{"compound": "CoPtGeSi", "space_group": "P21", "system": "(100) surface, 9.6 Å film", "method": "DFT (PBE)", "work function [eV]": 4.63}
{"compound": "(110)-oriented cubic CoVSi surface", "space_group": "F-43m, No. 216", "system": "film thickness 7.7 Å", "method": "r2SCAN meta-GGA", "work function [eV]": 4.43}
{"compound": "monoclinic WNbS4", "space_group": "Cm, No. 8", "system": "freestanding sheet, 3 layers thick", "method": "DFT (PBEsol)", "work function [eV]": 6.04}
{"compound": "(110)-oriented cubic TlMgLi2 surface", "space_group": "Fm-3m, No. 225", "system": "film thickness 4.7 Å", "method": "DFT (PBEsol)", "work function [eV]": 3.42}
{"compound": "Al3Li", "system": "(100)-cut slab, with a thickness of about 10 Å", "method": "DFT-LDA", "work function [eV]": 3.89}
{"compound": "GeS", "system": "Sb substituting for Ge in a sheet, 25% Sb", "method": "rSCAN", "remark": "doubtful", "work function [eV]": 4.13}
{"compound": "(001)-oriented tetragonal Nb5Te4 surface", "space_group": "I4/m, No. 87", "system": "film thickness 5.4 Å", "method": "DFT (PBEsol)", "work function [eV]": 4.14}
{"compound": "(010)-oriented orthorhombic Nb2AsP surface", "space_group": "Imm2, No. 44", "system": "film thickness 5.1 Å", "method": "r2SCAN+D3(BJ)-ATM", "work function [eV]": 4.45}
{"compound": "TiHfTe4", "system": "freestanding sheet", "method": "rev-vdW-DF2", "work function [eV]": 4.89}
{"compound": "GeSe2", "system": "Bi_Ge center in a sheet, substitution level 1/12", "method": "DFT (PBE)", "work function [eV]": 5.70}
{"compound": "SnSb", "system": "(100) film, about 15 Å thick", "method": "r2SCAN+SOC", "work function [eV]": 4.30}
{"compound": "(001)-oriented orthorhombic NbTa2C3 surface", "space_group": "Immm, No. 71", "system": "film thickness 9.4 Å", "method": "DFT-LDA", "work function [eV]": 4.09}
{"compound": "(110)-oriented cubic Mo surface", "space_group": "Im-3m, No. 229", "system": "film thickness 11.2 Å", "method": "optB86b-vdW", "work function [eV]": 4.70, "observed": "work function = 4.95 eV ((110) face)"}
{"compound": "(100)-oriented tetragonal Cd2SSe surface", "space_group": "P4/nmm, No. 129", "system": "film thickness 10.0 Å", "method": "DFT (PBEsol)", "work function [eV]": 4.63}
{"compound": "rock-salt TaC", "space_group": "Fm-3m", "system": "(001) surface, 8.9 Å film", "method": "DFT (PBEsol)", "work function [eV]": 3.61, "observed": "work function = 4.3 eV ((001) face, experiment quoted from Aizawa)"}
{"compound": "Mo2W", "system": "(010)-cut slab, thickness ≈ 9 Å, indexed as {110} in the underlying cubic cell, Re substituted for the outermost Mo", "method": "DFT-LDA", "work function [eV]": 5.16}
{"compound": "(001)-oriented CrB-type VB surface", "system": "film thickness 5.9 Å", "method": "DFT-LDA", "work function [eV]": 4.34}
{"compound": "(010)-oriented monoclinic Ti2SiGe surface", "space_group": "C2/m, No. 12", "system": "film thickness 3.7 Å", "method": "DFT-LDA", "work function [eV]": 3.78}
{"compound": "C", "system": "N_C center in a sheet, dopant: N, 5.56%", "method": "HSEsol", "work function [eV]": 4.25}
{"compound": "rhombohedral In3Te4", "space_group": "R-3m, No. 166", "system": "freestanding sheet, 2 layers thick", "method": "PBE+D3", "work function [eV]": 4.95}
{"compound": "(010)-oriented orthorhombic PtIrGeSi surface", "space_group": "Pmc21, No. 26", "system": "film thickness 12.2 Å", "method": "r2SCAN+SOC", "work function [eV]": 4.87}
{"compound": "(010)-oriented C54 TiGe2 surface", "system": "film thickness 4.3 Å", "method": "DFT (PBEsol)", "work function [eV]": 4.68}
{"compound": "(100)-oriented orthorhombic CuAs2 surface", "space_group": "Pnnm, No. 58", "system": "film thickness 4.7 Å", "method": "PW91", "work function [eV]": 4.64}
{"compound": "(010)-oriented orthorhombic WTa surface", "space_group": "Cmmm, No. 65", "system": "film thickness 9.2 Å", "method": "RPBE", "work function [eV]": 4.64}
{"compound": "(10-10)-oriented trigonal NbMnP2 surface", "space_group": "P-3m1, No. 164", "system": "film thickness 8.5 Å", "method": "DFT (PBEsol)", "work function [eV]": 4.96}
{"compound": "(100)-oriented monoclinic Ti5HfN6 surface", "space_group": "C2/m, No. 12", "system": "film thickness 9.0 Å", "method": "DFT (PBE)", "work function [eV]": 2.84}
{"compound": "CaSb2", "system": "(010)-cut slab, with a thickness of about 9 Å", "method": "DFT (PBE)", "work function [eV]": 3.78}
{"compound": "WSi2", "system": "(0001) film, about 9 Å thick, with Sn for the outermost Si", "method": "DFT (PBE)", "work function [eV]": 3.65}
{"compound": "(100)-oriented tetragonal BiSr2 surface", "space_group": "I4/mmm, No. 139", "system": "film thickness 10.1 Å", "method": "PBE+D3", "work function [eV]": 2.31}
{"compound": "InSb", "space_group": "Pmmn", "system": "(010) surface, 12.2 Å film", "method": "DFT-LDA", "work function [eV]": 4.42, "observed": "InSb (F-43m): work function = 4.77 eV (300 K, photoelectric emission)"}
{"compound": "(001)-oriented face-centered cubic Ir surface", "system": "film thickness 3.8 Å", "method": "vdW-DF-C09", "work function [eV]": 5.32, "observed": "work function = 5.67 eV (fcc, single crystal, (001) face)"}
{"compound": "Pb3Si2C3", "system": "Va_C (q = 0) center (site 1 of 3) in a sheet, 32-atom host supercell", "method": "DFT (PBE)", "remark": "doubtful", "work function [eV]": 4.09}